- WSi3O8 [C2]: HSEsol calculated min. direct gap 2.879 eV
- ordered Ca0.5Ba0.5ZrO3 [P4mm]: DFT (LDA) (remark: doubtful) average electron effective mass 0.57 m_e
- Hf2Nb2VC5 [R3m], at 3 GPa: DFT (PBEsol) lattice parameter a 3.144 Å, c 38.21 Å, density 9.957 g/cm³, average nearest-neighbour interatomic distance 2.201 Å, minimum distance from V to its nearest neighbors 2.125 Å, maximum first-shell V–neighbour separation r_max 2.144 Å
- LiAlO2 (lithium aluminate) [R-3m]: hybrid DFT (HSE06) calculated electronic band gap 5.47 eV
- Nb2Se3 [P21/m], -1.5% biaxial strain in the (001) plane: DFT (r2SCAN) V/N 20.2 Å³ per atom [experimental value: unstrained Nb2Se3 (P21/m): volume 20.02 Å³/atom (diffraction)]
- beta-MgCl2 [P-3m1], +0.5% biaxial strain in the (0001) plane: PET-OMat-S+D3(BJ) (machine-learned potential) V/N 22.1 Å³ per atom [experimental value: unstrained MgCl2 (P-3m1): volume 22.68 Å³/atom (diffraction)]
- CdZnNb2O7 [C2]: MACE-MPA-0+D3(BJ) (machine-learned potential) V/N 14.6 Å³ per atom
- Zn2MgSe3 [Immm]: DFT (PBEsol) V/N 19.0 Å³ per atom
- AlInMgO4 [R3m], under uniaxial strain of +2% in the [1-100] direction: SevenNet-0 (machine-learned potential) (remark: without LO-TO splitting) highest optical phonon frequency at Γ 672 cm-1
- PbSnO3 [P4mm]: DFT (PBEsol) (remark: without LO-TO splitting) highest optical phonon frequency at Γ 645 cm-1
- HgPbS2 [I4/mcm]: PET-OMat-S (machine-learned potential) heat of formation -0.18 eV/atom
- ordered Ta0.5Nb0.5N [Pmm2]: AM05 DOS near EF (about ±0.2 eV) 0.067 states/eV per atom